| Crystal | Space group | Case | Functional | Remark | Atomic volume [Å³/atom] | experimental value |
|---|---|---|---|---|---|---|
| B20 AuBe | - | - | PET-MAD-S 1.6 (machine-learned potential) | - | 13 | volume = 12.71 Å³/atom (diffraction) |
| chalcopyrite CdSnAs₂ | #122 | +2% uniaxial strain along [110] | DFT-PBEsol | - | 28 | - |
| Pd₄Si₃Ge | #6 | - | r²SCAN+SOC | - | 15 | - |
| Cs₂AgBiBr₆ | #225 | at 1 GPa | MACE-MPA-0 (machine-learned potential) | - | 37 | - |
| MgSnN₂ | #160 | - | DFT-PBEsol | - | 14 | - |
| HfTiSi₂O₈ | #21 | -1.5% uniaxial strain along [010] | DFT-PBEsol | - | 11 | - |
| Ag₂GaInS₄ | #82 | - | DFT-r2SCAN | - | 23 | - |
| TaVPt2 | P4/mmm | - | HISS | - | 15 | - |
| BiSb3Se6 | Pm | - | HSE06+D3(BJ) | - | 26 | - |
| LiZrNO | #59 | - | DFT-PBEsol | - | 11 | - |
| Li₃H₃I₂ClBr₃ | #8 | -0.5% biaxial strain in the (001) plane | MACE-MPA-0+D3(BJ) (machine-learned potential) | - | 24 | - |
| Y₃Cu₂Al | #123 | - | rev-vdW-DF2 | - | 22 | - |
| kesterite Cu₂ZnSnS₄ | - | - | HISS | - | 20 | volume = 20.02 Å³/atom (293 K, diffraction) |
| W2N | P63/mmc | - | DFT (LDA) | - | 12 | - |
| CuAl₄GaO₈ | #160 | - | MACE-MPA-0 (machine-learned potential) | - | 10 | - |
| Zr₆WPt | #139 | - | r²SCAN+SOC | - | 21 | - |
| A15 Ta₃Pt | - | - | PET-OMAD-S (machine-learned potential) | - | 17 | - |
| CaV2O6 | C2/m | -1% uniaxial strain along [001] | DFT-PBEsol | doubtful: two programs disagree under PBEsol | 15 | - |
| AuNiAgIn | F222 | - | HISS | - | 16 | - |
| Bi2Te2Se | C2/m | - | optB86b-vdW | - | 33 | - |
| ZrS2 | Pca21 | - | rMS-RPBEl | - | 20 | - |
| Ba₂CaGeTe₄ | #10 | - | DFT-PBEsol | - | 35 | - |
| Zn₂SnGePAs₃ | #1 | - | PBEsol+D3(BJ) | - | 22 | - |
| HfSeTe | P3m1 | at 3 GPa | HSE06+D3(BJ) | - | 24 | - |